{"compound": "c-titanium disulfide", "method": "ωB97X", "computed electronic band gap [eV]": 4.26, "experiment": "TiS2 (P-3m1): band gap 0.3 eV (give or take 0.1, an indirect gap, at an unstated temperature, by angle-resolved photoemission, on a nearly stoichiometric sample)"}
{"compound": "Pb2FeWO6 (lead iron tungsten oxide)", "space_group": "Fm-3m, no. 225", "method": "TASK", "total magnetic moment per atom [μB/atom]": 0.40}